Computed values

According to rMS-RPBEl, SnTe2 (P63mc) (+3% uniaxial strain along [0001], other dimensions held) has a DOS near EF (about ±0.2 eV) of 0.443 states/eV per atom.
At the SOGGA level, rhombohedral Cu6Sn intermetallic (R-3m) ((10-10) biaxial strain, ε = +0.75%) shows a DOS near EF (about ±0.2 eV) of 0.294 states/eV per atom, an E(ε) − E(0) of 0.613 meV/atom and an average in-plane stress (tensile positive) of 0.914 GPa.
According to DFT-PBEsol, MnCu5As (P4/mmm) (at 5 GPa) has a DOS near EF (about ±0.2 eV) of 0.553 states/eV per atom, a spin polarization P close to the Fermi level of -28.59 % and a maximum site-projected spin moment of 3.516 μB.
According to DFT (r2SCAN), tetragonal Cu4GeLa2Sb3 (P-4m2) (remark: doubtful) has a DOS near EF (about ±0.2 eV) of 0.219 states/eV per atom.
According to DFT (r2SCAN), trigonal Au4Ga3Bi3 intermetallic (P3m1) ((0001) biaxial strain, ε = +1%) has a DOS near EF (about ±0.2 eV) of 0.379 states/eV per atom, an E(ε) − E(0) of 1.419 meV/atom and an average in-plane stress (tensile positive) of 0.894 GPa.
According to DFT (r2SCAN), tetragonal NbIrGa5 intermetallic (P4/mmm) (at a pressure of 15 GPa) has a DOS near EF (about ±0.2 eV) of 0.404 states/eV per atom.
According to WC, L12 Fe3Ga (Pm-3m) (uniaxially strained by +1.5% along [111], zero transverse strain) has a DOS near EF (about ±0.2 eV) of 0.474 states/eV per atom, an average electron speed at the Fermi level of 2.797 10⁵ m/s, a spin polarization P close to the Fermi level of -33.16 % and a maximum site-projected spin moment of 2.353 μB. When unstrained Fe3Ga (Fm-3m) is measured, the ordered moment is 2.5 μB (for Fe).
According to AM05, rhombohedral Ba2Pd6GaAs (barium palladium gallium arsenide) (R-3m) (remark: doubtful: the average over energy may be far from the value at the Fermi level itself, and can even change the other way) has a DOS near EF (about ±0.2 eV) of 0.312 states/eV per atom.
According to r²SCAN+rVV10, tetragonal WRu2Ni3Al4 intermetallic (P4mm) has a DOS near EF (about ±0.2 eV) of 0.592 states/eV per atom.
At the DFT-PBEsol level, monoclinic W5Mo intermetallic (C2/m) ((100) biaxial strain, ε = +3.6%) shows a DOS near EF (about ±0.2 eV) of 0.527 states/eV per atom, an E(ε) − E(0) of 68.79 meV/atom and an average in-plane stress (tensile positive) of 18.79 GPa.
At the DFT-PBEsol level, A15 Cr3Ru shows a DOS near EF (about ±0.2 eV) of 1.431 states/eV per atom, a G_VRH of 113.5 GPa, a modulus of elasticity (Hill average) of 301.3 GPa, a single-crystal elastic constant C11 of 473.2 GPa, a single-crystal elastic constant C12 of 198.5 GPa and a single-crystal elastic constant C44 of 99.91 GPa.
According to vdW-DF2, cubic TaTiW2 intermetallic (Fm-3m) has a DOS near EF (about ±0.2 eV) of 1.303 states/eV per atom, an average electron speed at the Fermi level of 4.933 10⁵ m/s, a G_VRH of 53.90 GPa, a modulus of elasticity (Hill average) of 148.2 GPa, a single-crystal elastic constant C11 of 265.4 GPa and a single-crystal elastic constant C12 of 162.0 GPa.
At the DFT-PBEsol level, Cd3SbI3 (Pm-3m) shows a DOS near EF (about ±0.2 eV) of 0.315 states/eV per atom, a G_VRH of 16.46 GPa, a modulus of elasticity (Hill average) of 43.54 GPa, a single-crystal elastic constant C11 of 79.00 GPa, a single-crystal elastic constant C12 of 22.03 GPa and a single-crystal elastic constant C44 of 11.21 GPa.
According to DFT (LDA), rhombohedral CsRuO3 (cesium ruthenium oxide) (R-3m) has a DOS near EF (about ±0.2 eV) of 0.454 states/eV per atom.
At the DFT (r2SCAN) level, tetragonal MoCo2Ti intermetallic (I4/mmm) (at a pressure of 10 GPa) shows a DOS near EF (about ±0.2 eV) of 1.033 states/eV per atom and an average electron speed at the Fermi level of 3.548 10⁵ m/s.
At the vdW-DF-cx level, orthorhombic Ta2Au intermetallic (Fmmm) shows a DOS near EF (about ±0.2 eV) of 0.637 states/eV per atom and an average electron speed at the Fermi level of 5.074 10⁵ m/s.
According to hybrid DFT (HSE06), cubic CaLaAuZn intermetallic (F-43m) has a DOS near EF (about ±0.2 eV) of 0.545 states/eV per atom and an average electron speed at the Fermi level of 4.852 10⁵ m/s.
At the DFT (LDA) level, orthorhombic Sc4TiSe3 (scandium titanium selenide) (Cmmm) (remark: not the ground state) shows a DOS near EF (about ±0.2 eV) of 0.825 states/eV per atom, a spin polarization P close to the Fermi level of 6.78 % and a maximum site-projected spin moment of 1.968 μB.
At the DFT (r2SCAN) level, trigonal Ni2AuTe6 (nickel gold telluride) (P-31m) shows a DOS near EF (about ±0.2 eV) of 0.522 states/eV per atom.
At the SG4 level, NbWRuCu5 (Pmm2) (on the lattice of NbWRuCo5) shows a DOS near EF (about ±0.2 eV) of 0.872 states/eV per atom.
At the HISS+SOC level, tetragonal YGaSnSi (yttrium gallium tin silicide) (P4/mmm) (remark: doubtful: the k-mesh, or the interpolation on it, may be too coarse) shows a DOS near EF (about ±0.2 eV) of 0.301 states/eV per atom.
At the DFT-PBEsol level, cubic IrPt3 intermetallic (Pm-3m) (remark: doubtful) shows a DOS near EF (about ±0.2 eV) of 1.558 states/eV per atom and an average electron speed at the Fermi level of 3.281 10⁵ m/s.
According to DFT (LDA), In2BSbAs2 (Imm2) (-0.5% uniaxial strain along [100]) has a DOS near EF (about ±0.2 eV) of 0.125 states/eV per atom.
At the SCAN level, W2GaC (P63/mmc) (on the lattice of Cr2GaC) shows a DOS near EF (about ±0.2 eV) of 0.416 states/eV per atom.